compound; space group; observed; functional; remark; result
AlCuO2; Pna2_1; AlCuO2 (delafossite 3R, R-3m): hole mass = 0.6 m_e (single crystal, in the basal plane, 300 K, ARPES); AM05; doubtful; harmonic average of the effective mass of holes over crystal directions 7.944 m₀
Ra2LaAsO6; Fm-3m; -; DFT (r2SCAN); without LO-TO splitting; highest Γ-point phonon frequency 702 cm-1